We ran SevenNet-0 (machine-learned potential) on Cu2Al3 in P-3m1 and found that its volume per atom is 14.9 A^3/atom.
We ran PET-OMat-S (machine-learned potential) on Fe2Co3PtNi2 in Fmm2, orthorhombic and found that its volume per atom is 11.7 A^3/atom.
When LiNbO3 in C2/m, monoclinic is calculated with MACE-MPA-0 (machine-learned potential), the volume per atom is 12.7 A^3/atom. Experiment gives LiNbO3 (R3c) a volume of 10.62 Å³/atom (300 K, diffraction).
When Li4Sr3PbN4 in I-42m, tetragonal is calculated with PBE, the volume per atom is 18.0 A^3/atom.
We ran MACE-MPA-0 (machine-learned potential) on AlB3Sb4 in P-43m, cubic and found that its volume per atom is 20.9 A^3/atom.
We ran PBEsol on Heusler FeCo2Ge in Fm-3m and found that its volume per atom is 11.3 A^3/atom.
We ran PET-MAD-S 1.6 (machine-learned potential) on MgY2 in R32, rhombohedral and found that its volume per atom is 30.1 A^3/atom.
When ZrNbN2 in P-6m2, hexagonal is calculated with PBEsol, the volume per atom is 11.1 A^3/atom.
When stannite Cu2CdSnS4 in I-42m, tetragonal is calculated with LDA, the volume per atom is 20.4 A^3/atom.
When NiP2SnSe6 in C2, monoclinic is calculated with rev-vdW-DF2, the volume per atom is 24.1 A^3/atom.
We ran PBE on PbSnSTe in R3m, rhombohedral and found that its volume per atom is 30.0 A^3/atom.
We ran PET-OMat-S (machine-learned potential) on FeCo2O4 spinel and found that its volume per atom is 10.0 A^3/atom.